Crystal  Space group  Case  Theory  Remark  Result  experimental value
C8H20AsLiO4  C2/c  at 3 GPa  r2SCAN+D3(BJ)  -  cell parameter a 12.01 Å; b-axis lattice constant 7.471 Å; c 11.33 Å; D_calc 1.716 g cm⁻³; avg. NN distance rNN 1.199 Å; min. C–1NN distance 1.085 Å  -
Mg₅RhCu  No. 123  -  HSE06  -  compression modulus 57 GPa  -
C₄H₆N₄O₄  No. 148  -  HSE06+D3(BJ)  -  calculated bandgap 4.56 eV  -
C2P2Te3  Pnma  -  r2SCAN+rVV10  -  effective mass of electrons 0.39 m0  -
ordered In₀.₅Al₀.₅P  No. 115  -  PBEsol  -  cell volume per atom 22.8 A^3/atom  -
Ba₂PbZr₃O₉  No. 5  +3.6% biaxial strain in the (100) plane  r2SCAN+rVV10  -  calculated bandgap 3.74 eV  -
Ni₃C  No. 182  +2.25% biaxial strain in the (10-10) plane  LDA  -  mean density of states in a window of roughly ±0.2 eV centred on EF 0.650 states/eV per atom  -
CuAlSiO₄  No. 82  -  r2SCAN  -  effective mass of electrons 0.45 m0  -
NbIrSi  No. 216  on the lattice of NbIrGe  M06  -  calculated direct gap Eg,dir 2.476 eV  -
Mn₅Pd  No. 189  -  HSE06  -  calculated bandgap 0.00 eV  -
Nb₃Cr₅  No. 229  -  PET-OMat-S (machine-learned potential)  -  compression modulus 196 GPa  -
LaFeCN  No. 129  at 5 GPa  MS2  -  mean density of states in a window of roughly ±0.2 eV centred on EF 0.373 states/eV per atom  -
C₁₈H₁₆N₄O₂  No. 2  at 6 GPa  r2SCAN+D3(BJ)  -  cell parameter a 4.916 Å; b-axis lattice constant 6.496 Å; c 9.561 Å; D_calc 1.842 g cm⁻³; avg. NN distance rNN 1.151 Å; min. H–1NN distance 1.075 Å  C18H16N4O2 (P-1): a = 5.416, b = 7.29, c = 10.426 Å (single crystal, 293 K, single-crystal X-ray diffraction, on the paper's own axes)
Cs₂PbF₆  No. 225  on the lattice of Cs2SnF6  GW (G0W0@HSE06)  -  calculated direct gap Eg,dir 8.063 eV  -
LiLu₂NbO₆  No. 14  +1.6% biaxial strain in the (010) plane, other dimensions held  r2SCAN  doubtful  orientationally averaged effective hole mass (harmonic average) 2.465 m0  -
IrTe₆Br₃  No. 167  +0.75% uniaxial strain along [0001]  r2SCAN+rVV10  -  average transverse strain -0.192 %  -
ordered Ta₀.₅Nb₀.₅RuCo₂  No. 25  -  PBEsol  -  cell volume per atom 12.5 A^3/atom  -
Cu₃BiSe₄  No. 121  -  r2SCAN+D3(BJ)  -  cell volume per atom 23.1 A^3/atom  -
Ta₆Pt₇  No. 166  -  r2SCAN  -  elastic stiffness coefficient c33 466.3 GPa; elastic stiffness coefficient c44 31.35 GPa; Poisson's ratio (Voigt–Reuss–Hill average) 0.363; longitudinal sound velocity vl (polycrystalline) 4.414 km/s; vt (polycrystal) 2.046 km/s; Debye temperature derived from elastic moduli 269.2 K  -
Rb₂SnSeTe  No. 11  -  r2SCAN  -  cell volume per atom 43.1 A^3/atom  -
InSiTe₃  -  ultrathin sheet, -1.5% biaxial strain in its plane  GLLB-SC  -  calculated bandgap 1.54 eV  -
ScGeBiTe4  -  sheet, +0.5% biaxial strain in its plane  r2SCAN  -  orientationally averaged effective hole mass (harmonic average) 0.462 m0; elastic strain energy 0.303 meV atom⁻¹; mean in-plane stress (σxx + σyy)/2 (negative in compression) 0.566 N/m  -
Ca₂Ni₃As  No. 166  -  HSE06  doubtful: it includes the strain energy of another functional's geometry  heat of formation -0.38 eV per atom  -
BaAg₂GeS₃Se  No. 4  -  HSE06  -  cell parameter a 7.138 Å; b-axis lattice constant 6.809 Å; c 8.191 Å; D_calc 5.013 g cm⁻³; avg. NN distance rNN 2.432 Å; conventional unit cell angle β 90.61 deg  -
CrPt₅P  No. 123  spins ferromagnetic  PBEsol+SOC  -  calculated bandgap 0.00 eV  -
Ag₃InAl₂Se₆  No. 24  -  r2SCAN  -  orientationally averaged effective hole mass (harmonic average) 0.404 m0; energy relative to the I-4 ordering 0.689 meV atom⁻¹  -
AgTi₄  No. 166  -  r2SCAN+D3(BJ)  -  heat of formation 0.07 eV per atom  -
Mg₂ZrMnN₄  No. 10  -  r2SCAN  -  cell volume per atom 10.3 A^3/atom  -
FrKNaP  No. 164  -  HSE06  -  heat of formation -0.26 eV per atom  -
C₁₄H₁₂N₂S₄  No. 2  at 2 GPa  rVV10  doubtful  effective mass of electrons 2.12 m0  -
WMo2S6  -  sheet, +3% biaxial strain in its plane  HSE06  -  E_vac − E_CBM 4.71 eV  -
TiCo₅Al₄  No. 123  -  SevenNet-l3i5 (machine-learned potential)  -  elastic stiffness coefficient c44 94.03 GPa; Poisson's ratio (Voigt–Reuss–Hill average) 0.316; longitudinal sound velocity vl (polycrystalline) 6.487 km/s; vt (polycrystal) 3.364 km/s; Debye temperature derived from elastic moduli 490.4 K  -